Compound  Symmetry  System  Theory  Computed VBM–CBM gap [eV]  measured
RaGaO6I  P312  -  HSEsol  4.15  -
Ag1 Cs1 O4 Os1  I-4  cell parameters taken from CsNaOsO₄  DD-RSH-CAM  3.76  -
Cu2HgSiS2Se2  Fmm2  -  HLE17  0.92  -
SbAs3O4F4  P1  -  r²SCAN+D3(BJ)  4.31  -
Ca1 Ga1 H5  F-43m  -  HSE06  3.68  -
In5P2As3  I-4m2  -  HISS  1.19  In5P2As3 (alloy, F-43m): band gap = 0.79 eV (film, 77 K, photoluminescence)
B19 TiAu  Pmma  (001) biaxial strain, ε = +1.5%  r²SCAN+SOC  0.00  -
ordered Cd₀.₅Zn₀.₅S₀.₇₅Te₀.₂₅  R3m  -  HSE06  0.52  -
B1 In1 Ti2 Zr1  P4/mmm  -  r²SCAN+SOC  0.00  -
Co2 N1  Pnnm  -  LAK  0.00  -
Zr3AlC  Pm-3m  on the lattice of Ti3AlC  HSE06  0.00  -
Ga1 In2 N1 Sb2  P3m1  +3% biaxial strain in (11-20), no Poisson relaxation  HSE06  0.00  -
Mg1 O6 P2  P-31m  -  HSE12s  8.82  -
Gd1 In1 O3  R-3c  -  HSE06  4.18  -
Sr2GaPO6  I4/m  on the lattice of Sr2GaSbO6  PBE0  2.46  -
As1 Ba2 P1 S6  R3  -  LDA+SOC  1.32  -